First-principles data

ordered ZnSnAs0.5P1.5 (C2) (at 300 kelvin) was studied in DFT (r2SCAN), where its lattice thermal conductivity equals 26 W/(m K), its isotopically pure lattice thermal conductivity equals 27 W/(m K), its lattice thermal conductivity in 100 nm grains equals 7.5 W/(m K), its lattice thermal diffusivity equals 16 mm²/s, its isochoric heat capacity equals 1.62 MJ/(m³ K) and its heat capacity weighted anharmonic linewidth percent of frequency equals 0.63. When ZnSnAs0.5P1.5 (alloy, I-42d) is measured, the thermal conductivity is 2.2 W/(m K) (300 K, flash thermal diffusivity). Sr2Ga2O5 (Pbca) (at 300 kelvin) was studied in DFT (r2SCAN), where its lattice thermal conductivity equals 2.5 W/(m K), its isotopically pure lattice thermal conductivity equals 2.5 W/(m K), its lattice thermal conductivity in 100 nm grains equals 1.7 W/(m K), its lattice thermal diffusivity equals 1.1 mm²/s, its isochoric heat capacity equals 2.31 MJ/(m³ K) and its heat capacity weighted anharmonic linewidth percent of frequency equals 3.1.